Calculated properties

In7AlSb8 in Amm2, uniaxial strain ε = -3% along [010] by PBEsol → volume 33.5 Å³/atom
Ge4SnS4Te in R3m by rev-vdW-DF2 → volume 23.5 Å³/atom
C4H4S2 in P21 by r²SCAN+D3(BJ) → volume 13.9 Å³/atom
chalcopyrite CdSnP2 in I-42d, biaxial ε∥ = +2%, (100) plane by PET-OMat-S (machine-learned potential) → volume 26.7 Å³/atom
UPd2Si2 in I4/mmm, biaxial ε∥ = +1.2%, (001) plane by r2SCAN → volume 17.4 Å³/atom; vs experiment: unstrained UPd2Si2 (I4/mmm): volume 17.67 Å³/atom (diffraction)
Ta2Pt2AlIn in P-4m2 by PBEsol → volume 18.9 Å³/atom
CuNCO in Cmcm, at p = 8 GPa by r²SCAN+D3(BJ) → volume 10.1 Å³/atom
CaSrZr2O6 in I-42m, at p = 4 GPa by MACE-MPA-0 (machine-learned potential) → volume 13.7 Å³/atom
TaNb2Ni2Al7 in Cm, uniaxial strain ε = +3% along [010] by PBEsol → volume 15.2 Å³/atom
V5Se2S2 in C2/m by r2SCAN → volume 14.9 Å³/atom
WIr4Ag3 in I4/mmm by PET-OMat-S (machine-learned potential) → volume 15.8 Å³/atom
UCo3 in R-3m, biaxial ε∥ = +4.5%, (0001) plane by LDA → volume 13.0 Å³/atom
Hf2Ge in I4/mcm, biaxial ε∥ = +1.6%, (110) plane by LDA → volume 18.7 Å³/atom
Pb5SSeTe3 in R3m by r2SCAN → volume 41.7 Å³/atom
Ba2SeH2 in I4/mmm, +1.6% uniaxial strain along [100] by HSE06 → volume 24.4 Å³/atom
Au2SnSb in R-3m by r2SCAN → volume 23.1 Å³/atom
Ga7AlAs2Sb6 in Pm, +2.4% biaxial strain in the (001) plane by PBEsol → volume 27.8 Å³/atom
MgTe in R3m by PBEsol → volume 33.4 Å³/atom; vs experiment: MgTe (P63mc): volume 33.00 Å³/atom (diffraction)
Pt7Co4 in P-1 by PBEsol → volume 13.6 Å³/atom
Mg3Y3PtCu2 in P-62m, at p = 8 GPa by SevenNet-l3i5 (machine-learned potential) (remark: doubtful: it relaxed to a cell whose proportions differ from the given one's by over 8%) → volume 19.5 Å³/atom
TiCoPtAl in I-4m2 by r²SCAN+rVV10 → volume 13.5 Å³/atom
LiAgAlGaS4 in I-4 by HSE06 → volume 20.8 Å³/atom
Mg2Ni10As3P in C2, biaxial ε∥ = +1.5%, (010) plane by HSE06 → volume 13.0 Å³/atom
W5Ta in P4/mmm by r2SCAN → volume 16.3 Å³/atom
KInF3 in R3 by WC → volume 19.0 Å³/atom
Y3Sb2Bi in P-3m1 by PBEsol → volume 29.2 Å³/atom
Ca2Ni2O5 in P4/mmm, biaxial ε∥ = +3.6%, (110) plane by PET-OMAD-S (machine-learned potential) → volume 11.5 Å³/atom
MnCo2InN in P4/mmm, uniaxial strain ε = +1.6% along [001] by r2SCAN (remark: doubtful) → volume 11.9 Å³/atom
ZnTe in P63/mmc by PBEsol+D3 → volume 22.2 Å³/atom; vs experiment: ZnTe (F-43m): volume 28.22 Å³/atom (diffraction)
Cu2B2S3Se in P1 by PBEsol → volume 14.4 Å³/atom
monoclinic benzene (C6H6) in P21/c, at p = 1 GPa by HSE06+D3 → volume 8.8 Å³/atom; vs experiment: C6H6 (P21/c) at ambient pressure: volume 8.58 Å³/atom (296 K, diffraction)
NbMoTi4Si2C8 in Pm by PBEsol → volume 12.3 Å³/atom